Computed values

PBEsol predicts that Gd2O2Se (space group P-3m1) has a mean atomic volume of 17.5 Å^3/atom. Experimentally, it has a volume of 17.81 Å³/atom (diffraction).

SevenNet-0 (machine-learned potential) gives InAlO3 (space group Cm) a mean atomic volume of 11.8 Å^3/atom.

r²SCAN+rVV10 predicts that orthorhombic MoO3 has a mean atomic volume of 12.3 Å^3/atom. Experiment gives MoO3 (Pnma) a volume of 12.68 Å³/atom (diffraction).

r²SCAN+rVV10 predicts that rhombohedral SnSb2Se2Te2 (space group R3m) has a mean atomic volume of 29.9 Å^3/atom.

PBEsol gives monoclinic Al3GaPBi2Sb (space group Cm) a mean atomic volume of 27.8 Å^3/atom.

SevenNet-0 (machine-learned potential) gives orthorhombic-I HfO2 a mean atomic volume of 11.7 Å^3/atom. Measurements on it find a volume of 11.04 Å³/atom (diffraction).

optB88-vdW predicts that Ga4PN3 (space group P-43m) has a mean atomic volume of 14.1 Å^3/atom.

PET-OMAD-S (machine-learned potential) gives orthorhombic GaAlNAs (space group P2221) a mean atomic volume of 16.1 Å^3/atom.